Simulation summary

| compound | space group | system | functional | remark | net magnetic moment [μB/atom] | observed |
|---|---|---|---|---|---|---|
| lanthanum nickel oxide (La$_{2}$NiO$_{4}$) | #139 | uniaxial strain ∥ [001]: +4.5%, transverse dimensions constant | PBEsol | not the ground state | 0.05 | - |
| calcium ruthenium cobalt oxide (CaRuCoO$_{6}$) | #162 | cell parameters taken from SrRuCoO$_{6}$ | PBEsol | - | 0.19 | - |
| Na2OsCl6 | R-3 | -0.5% biaxial strain in the (0001) plane | HSE12s | - | 0.22 | - |
| calcium ruthenium oxide (CaRuO$_{4}$) | #141 | -3% (001) biaxial strain | mBEEF | - | 0.00 | - |
| manganese oxide (Mn$_{8}$O) | #225 | - | PBEsol | doubtful | 0.07 | - |
| VFeIrNi intermetallic | #47 | -1% (001) biaxial strain | optB86b-vdW | doubtful | 0.37 | - |
| Fe3Mo | Pm-3n | on the lattice of CrFe3 | WC | - | 1.36 | - |
| Ru4Co5Ni | P-6m2 | - | MS-B86bl | - | 0.88 | - |
| cobalt palladium silicide (Co$_{2}$PdSi$_{2}$) | #156 | cell parameters taken from Co$_{2}$NiSi$_{2}$ | BEEF-vdW | - | 0.24 | - |
| TaRuFeIn intermetallic | #216 | cell parameters taken from TaRuFeAl | N12 | - | 0.00 | - |
| FeNi8Au2 | C2/m | - | r2SCAN | - | 0.76 | - |
| sodium lithium molybdenum fluoride (NaLi$_{2}$MoF$_{6}$) | #148 | - | HSE06 | - | 0.30 | - |
| RhCoRu2Ni2 | Cm | at 4 GPa | MS-PBEl | - | 0.46 | - |
| silver iron tin sulfide (Ag$_{2}$FeSnS$_{4}$) | #42 | +1% (001) biaxial strain | HSEsol | - | 0.00 | - |
| MgMnRu2 | R-3m | -1.5% biaxial strain in the (0001) plane | HSE06 | - | 0.27 | - |
| chromium gallium carbide (Cr$_{3}$GaC$_{2}$) | #194 | ε_[11$\bar{2}$0] = +0.5%, uniaxial | r2SCAN | - | 0.76 | - |
| FeGa intermetallic | #221 | - | r2SCAN+SOC | - | 1.12 | - |
| MnAuIn | I4mm | - | rSCAN | - | 1.31 | - |
| sodium strontium iron fluoride (NaSrFe$_{2}$F$_{7}$) | #74 | - | r2SCAN | - | 0.00 | - |
| nickel rhodium fluoride (NiRhF$_{6}$) | #148 | cell parameters taken from GeRhF$_{6}$ | HSE06 | - | 0.38 | - |
| Ce$_{4}$Pt$_{3}$Au intermetallic | #25 | cell parameters taken from La$_{4}$Pt$_{3}$Au | PBEsol | - | 0.35 | - |
| CoB2SnO6 | R-3 | - | LDA+U | - | 0.30 | saturation moment per atom = 0.213 μB (powder, in a saturating field, 1.8 K, saturation magnetization in fields up to 14 T) |
| strontium yttrium iron oxide (Sr$_{2}$YFe$_{3}$O$_{9}$) | #164 | - | PBEsol | - | 0.63 | - |
| Fe$_{2}$Sn intermetallic | #164 | - | rMGGAC | - | 1.77 | - |